We ran HSE06 on Rb2HgGeTe4 (I-42m, No. 121) and found that its calculated energy band gap is 1.07 eV.
We ran r2SCAN+D4 on the (001) surface of BiSbOS2 (P4/nmm) and found that its IP is 4.80 eV.
When the (011) surface of LiDy2Ir2 (Immm, No. 71) is calculated with r²SCAN, the E_surf is 1.36 J m⁻².
When triclinic CaSi2O5 is calculated with DD-r2SCANH, the calculated energy band gap is 8.90 eV.
When Lu2CoAl4Si2 (I4/mmm, No. 139) is calculated with r²SCAN, the K0 is 107 GPa.
When the (010) surface of SrLaMgTaO6 (Pc, No. 7) is calculated with r²SCAN, the H adsorption energy at an anion site is 0.19 eV.
When ZnTiN2 (Pna21) (temperature: 300, carriers: electrons, doping: 19) is calculated with r²SCAN, the second-best-axis μn at room temperature computed with AMSET is 83 cm²/(V s), the fraction of electron scattering due to polar phonons in the pure crystal at room temperature is 91 %, the electron POP scattering rate at room temperature (undoped crystal) is 17.9 per ps, the AMSET-calculated mobility at room temperature for an electron concentration of 10¹⁹ cm⁻³ is 45 cm²/(V s), the n-type electrical conductivity from AMSET at a carrier density of 10¹⁹ cm⁻³ and T = 300 K is 73 S/cm and the AMSET power factor at room temperature and optimal electron doping along the most favourable axis is 14.3 μW/(cm K²).
When the (110) surface of Th2PdSi3 (Fmmm, No. 69) is calculated with r2SCAN+rVV10, the E_vac − EF is 3.63 eV.
When Tl2MoI6 (R-3) is calculated with r2SCAN+rVV10, the max. atomic moment is 1.87 μB, the volume magnetization μ0M is 0.07 T, the absolute DOS spin polarization at EF is 100 % and the E(lowest non-FM order) − E(FM) is 22 meV per magnetic atom.
When the (10-12) surface of BaPd6Ga4 (P-6m2) is calculated with r²SCAN, the E_surf is 1.15 J m⁻².
We ran r2SCAN+rVV10 on LuBiTe3 (R3m, No. 160) and found that its heat of formation is -0.89 eV/atom.
When the (11-20) surface of NiAuIn2 (P-3m1, No. 164) (NM calculation) is calculated with RPBE, the E_surf is 0.64 J m⁻².
We ran HSE06 on NaSr8Cu15O16 (C2/m, No. 12) and found that its bandgap calculated with spin–orbit coupling (SOC) is 3.25 eV, its mass density is 5.38 g/cc and its E_hull (compound itself excluded from the hull) is 18 meV atom⁻¹.
When BaTiO3 (P4mm) is measured, the formation enthalpy is -1660 kJ/mol (298 K, Barin's thermochemical tables). When tetragonal perovskite BaTiO3 is calculated with r2SCAN+rVV10, the heat of formation is -3.49 eV/atom.
We ran r2SCAN, against HSE06's band edges on antimony substituting for zirconium in polar orthorhombic ZrO2 and found that its acceptor energy level EA measured from the top of the valence band is 3.20 eV, its depth ΔE of the deepest defect level from the closer of Ec and Ev is 2.29 eV, its photon energy ħω_max at the maximum of the defect emission band is 1.97 eV and its classical capture barrier is 1.01 eV.
We ran r2SCANh on LuIn23Al8P32 (P-42m, No. 111) and found that its bandgap calculated with spin–orbit coupling (SOC) is 2.25 eV, its mass density is 4.30 g/cc and its E_hull (compound itself excluded from the hull) is 34 meV atom⁻¹.